[PBE+D3(BJ)] Ga₂In₂Se₃Te in P3m1, no. 156, Ge_{Ga} (site 1 of 2), 12.5% Ge-doped, at a (0001) biaxial strain of -3% (ordered structure's axes): lattice constant a = 3.849 Å, c-axis length = 16.82 Å, ⟨d⟩ from the doped site to its 4 NNs = 2.600 Å, relative variation of the volume per atom = 0.113 %
[DFT-PBE] MoNTa in P4/nmm, no. 129, F_{N}, 1 out of 8: lattice constant a = 3.100 Å, c-axis length = 7.936 Å, ⟨d⟩ from the doped site to its 6 NNs = 2.403 Å, relative variation of the volume per atom = 1.941 %
[DFT-PBE] MnP₂Ti in P-3m1, no. 164, Se_{P}, with 12.5% selenium: lattice constant a = 3.422 Å, c-axis length = 5.810 Å, ⟨d⟩ from the doped site to its 6 NNs = 2.548 Å, relative variation of the volume per atom = 2.178 %
[DFT-PBEsol] Bi₂GeTe₄, Cd_{Bi} in a sheet, +1% in-plane biaxial strain, 1 in 8 substituted: lattice constant a = 4.336 Å, out-of-plane distance between the outermost atoms = 10.78 Å, ⟨d⟩ from the doped site to its 6 NNs = 3.085 Å, relative change in area per atom = 0.000 %
[DFT-PBE] ordered Sn₀.₅Ge₀.₅Se₂ in I-4, no. 82: lattice constant a = 6.189 Å, c-axis length = 10.03 Å
[DFT-PBEsol] monoclinic CsHO₄S, F_{O} (site 3 of 4), 1 out of 16: lattice constant a = 8.311 Å, lattice constant b = 5.916 Å, c-axis length = 11.00 Å, ⟨d⟩ from the doped site to its 2 NNs = 1.712 Å, relative variation of the volume per atom = 3.575 %
[PBE+D3(BJ)] S₄SnTi in P3m1, no. 156, Ga_{Sn}, 1 out of 4: lattice constant a = 3.511 Å, c-axis length = 11.13 Å, ⟨d⟩ from the doped site to its 6 NNs = 2.460 Å, relative variation of the volume per atom = -4.100 %
[DFT (LDA)] Mg3P2 in Ia-3, As substituting for P (site 1 of 2), 1 in 16: lattice constant a = 11.91 Å, ⟨d⟩ from the doped site to its 6 NNs = 2.609 Å, relative variation of the volume per atom = 0.549 %
[DFT-PBE] ClTl in Fm-3m, no. 225: lattice constant a = 6.526 Å [observed: ClTl (Fm-3m): a = 6.3 Å (film)]
[PBE+D3(BJ)] 2H-MoS2 in P63/mmc, Fe substituting for Mo, 1 in 8: lattice constant a = 3.148 Å, c-axis length = 12.01 Å, ⟨d⟩ from the doped site to its 6 NNs = 2.328 Å, relative variation of the volume per atom = -0.527 %
[DFT-PBEsol] AsFeGaMn in P2₁, no. 4: lattice constant a = 4.640 Å, lattice constant b = 4.628 Å, c-axis length = 4.685 Å, D_calc = 8.438 g/cc, average nearest-neighbour interatomic distance = 2.351 Å, β (conventional cell) = 92.27 degrees
[DFT-PBEsol] AlN₃Sc₂ in P-3m1, no. 164: lattice constant a = 3.078 Å, c-axis length = 7.484 Å